Calculated properties

LiNi6P4 in P-6m2, hexagonal by SevenNet-0 (machine-learned potential) => bulk modulus 174 GPa
Ga3V3N8 in P-6, hexagonal by r2SCAN => volume 12.9 Å³ per atom
CuPt-ordered InGaSb2, +1.5% biaxial strain in the (0001) plane by r2SCAN => volume 32.8 Å³ per atom
SiO2 in C2/c, -2.25% biaxial strain in the (001) plane by HSE06 => calculated band gap 7.40 eV [experimental value: unstrained SiO2 (quartz, P3121): band gap = 9.0 eV (approximate)]
cadmium thioaluminate in Fd-3m, cubic, on the lattice of ZnAl2S4 by HSE06@PBE => calculated band gap 3.53 eV [experimental value: unstrained CdAl2S4 (I-4): band gap = 3.94 eV (single crystal, 85 K, transmittance and reflectance)]
hcp nickel by r2SCAN => density of states within about 0.2 eV of the Fermi level 1.509 states/eV per atom, spin polarisation near the Fermi level -81.26 %, largest spin moment on one atom 0.808 μB, energy relative to the fcc structure 47.94 meV/atom [experimental value: Ni (fcc, Fm-3m): ordered moment = 0.6 μB (for Ni, 0 K, neutron diffraction)]
W2MoS5Se in Cm, monoclinic by PBE+D3(BJ) => volume 17.8 Å³ per atom
CoPd2NiGe4 in Pm, monoclinic, -1.5% uniaxial strain along [001] by LDA => calculated band gap 0.00 eV
WMo3N4 in P-3m1, trigonal, -2% uniaxial strain along [1-100] by LDA => density of states within about 0.2 eV of the Fermi level 0.438 states/eV per atom, energy relative to the unstrained cell 6.686 meV/atom, uniaxial stress, positive in tension -10.90 GPa
boron nitride in F-43m, cubic, +1.5% biaxial strain in the (111) plane by PBEsol => energy relative to the unstrained cell 8.298 meV/atom, mean in-plane stress, positive in tension 14.86 GPa
Ta3SiC4 in P-43m, cubic by SCAN (remark: doubtful: it includes the strain energy of another functional's geometry) => formation energy 0.07 eV per atom
hexagonal lanthanum oxide by PBE+D3(BJ) => volume 16.5 Å³ per atom [experimental value: La2O3 (Ia-3): volume = 18.62 Å³/atom (diffraction)]
CsRbPb2Cl6 in P4/mmm by PBEsol => mean electron effective mass 0.25 electron masses
HfNbPtSe6 in P3m1, trigonal by AM05 (remark: doubtful: it includes the strain energy of another functional's geometry) => formation energy -0.81 eV per atom
AlB7N8 in Cm, monoclinic, +3% biaxial strain in the (001) plane by PBE => volume 6.8 Å³ per atom
GaInO3 in R3, rhombohedral by PBEsol => density 6.675 g/cm³, mean distance to the nearest neighbour 2.002 Å, lattice constant a 5.346 Å, lattice constant c 14.02 Å, mean distance from the In site to its 6 nearest neighbours 2.198 Å
In4Se3S in R3m, rhombohedral, at 4 GPa by HSE06 => calculated smallest direct gap 1.066 eV
InScAl2S6 in Cm by HSEsol => calculated band gap 2.38 eV
Li2AgAlN2 in Pmn2_1, orthorhombic, at 6 GPa by PBE => longest distance from Ag to its first shell of neighbours 2.944 Å, change in volume -5.333 %
Au3In2Sb in C2/m, monoclinic by PBEsol => mean distance from the Sb site to its 8 nearest neighbours 2.942 Å
ω-tantalum by PBEsol => lowest optical phonon at the zone centre (negative if imaginary) -113.6 cm⁻¹
lead scandium tantalate in Pmm2, orthorhombic by PBE => mean electron effective mass 0.32 electron masses
RbCaBr2I in Pmma, orthorhombic, +2.4% uniaxial strain along [001], other dimensions held by LDA => mean electron effective mass 0.33 electron masses
CrZn3Tl2Se4 in P-4m2, tetragonal, on the lattice of CrCo3Tl2Se4 by rev-vdW-DF2 => density of states within about 0.2 eV of the Fermi level 0.432 states/eV per atom, spin polarisation near the Fermi level -5.22 %, largest spin moment on one atom 3.194 μB